DFT results

compound, space group, system, theory, remark, result, experimental value
BiGaS3, P-3m1, -, r2SCAN+rVV10, -, mean atomic volume 24.3 Å3/atom, -
(111) NiS surface, P42/m, spin polarisation off, DFT-r2SCAN, -, surface energy σ 0.90 J m-2, -
(10-12) La5Ge3C surface, P63/mcm, -, DFT-r2SCAN, -, ionization potential (IP) 2.42 eV, -
Be31La2Si2, P-3, -, DFT-r2SCAN, -, E_hull (compound itself excluded from the hull) 42 meV/atom; Fermi-level density of states 0.16 per eV per atom, -
Ti8Pt8GaGe4Si3, I-4m2, -, DFT-r2SCAN, -, calculated VBM–CBM gap 0.00 eV, -
CsAs3O6, P1, -, DFT-HSE06, -, enthalpy of formation -1.35 eV/atom, -
LiGaTe2, Pna21, -, DFT-r2SCAN, -, shear modulus 14 GPa; Young modulus 37 GPa, -
AlGaSbAs, I212121, -, r2SCAN+rVV10, -, shear modulus 39 GPa; Young modulus 98 GPa, -
WNbTi2C4, P63/mmc, -, DFT-r2SCAN, -, enthalpy of formation -0.71 eV/atom, -
HfW7, C2/m, (011) surface, DFT-r2SCAN, -, E_vac − EF 4.72 eV, -
RuCoSi2, P21, -, DFT-r2SCAN, -, bulk modulus K 221 GPa, -
ThPb2O4, I4/mmm, -, r2SCAN+U, -, enthalpy of formation -2.58 eV/atom, -
InSc15Fe7SrS32, Cm, -, DFT-HSE06, the magnetic order is undecided, maximum local magnetic moment 3.51 μB; saturation magnetisation μ_0M_s 0.04 T, -
Ga4SeS3, R3m, -, DFT-r2SCAN, -, D_calc 4.04 g/cc; E_hull (compound itself excluded from the hull) 4 meV/atom; cohesion energy 3.58 eV/atom, -
ThCo2KN2, P42/mcm, -, DFT-r2SCAN, the magnetic order is undecided, total magnetic moment per atom 0.52 μB per atom, -
Pd24CuEr4Na3O32, Imm2, -, DFT-HSE06, 4f levels left out, calculated VBM–CBM gap 0.51 eV, -
Ta8CsB2Te8, P4/m, -, DFT-r2SCAN, -, enthalpy of formation -0.62 eV/atom, -
Ba2MnUO6, I4/m, -, r2SCAN+U, -, calculated VBM–CBM gap 1.21 eV, -
W2ZrO8, P21/m, -, DFT-HSE06, -, calculated VBM–CBM gap 2.86 eV, W2ZrO8 (P213): band gap = 4.0 eV (powder)
PdSeS, P21, -, DFT-HSE06, -, calculated smallest valence-to-conduction band separation at the same k-point 1.63 eV, "PdSeS (alloy, Pbca): band gap = 0.65 eV"
Nb2Mg3O8, Cmce, -, DFT-r2SCAN, -, total magnetic moment per atom 0.00 μB per atom, -
PtMg16Ca7F48, Cm, -, r2SCAN0, -, total magnetic moment per atom 0.00 μB per atom, -
AgAsS2, R-3, P replacing S (PS), "r2SCAN, against HSE06's band edges", -, "donor energy level below the bottom of the conduction band 1.68 eV; acceptor ionization energy 0.97 eV; deepest defect transition level, from the nearer of the VBM and CBM 0.97 eV; acceptor-related photoluminescence band maximum ħω_max 1.08 eV; classical barrier for nonradiative carrier capture 0.99 eV", -
Al3LaC3, P-6m2, -, DFT-r2SCAN, -, calculated VBM–CBM gap 0.58 eV, -
Sc7O3N4, R3m, -, DFT-r2SCAN, -, enthalpy of formation -2.42 eV/atom, -
chalcopyrite CdSiAs2, I-42d, "(110) surface, against: TiO2", r2SCAN+rVV10, -, semilocal ionization energy 5.15 eV; semilocal EA 4.00 eV, "CdSiAs2 (chalcopyrite, I-42d): electron affinity = 3.85 eV"
Ti4SiB7, Cmcm, -, DFT-PBEsol, -, total magnetic moment per atom 0.00 μB per atom, -
Pt7Mg, Fm-3m, -, DFT-r2SCAN, -, bulk modulus K 242 GPa, -
(010) SrK2TeI2 surface, Ibam, against: InP, "HSE06, as a correction to r2SCAN+rVV10", from the mean of two faces 0.4 eV apart, ionisation potential at the HSE06 level 4.84 eV; HSE06 electron affinity 1.28 eV, -
(001) Os3Pr2 surface, Immm, -, r2SCAN+rVV10, -, surface energy σ 1.15 J m-2, -
KSbF5, P1, -, r2SCAN+rVV10, -, bulk modulus K 19 GPa, -
Hf6ScLu7N14, R-3, -, DFT-PBEsol, -, mean atomic volume 12.0 Å3/atom, -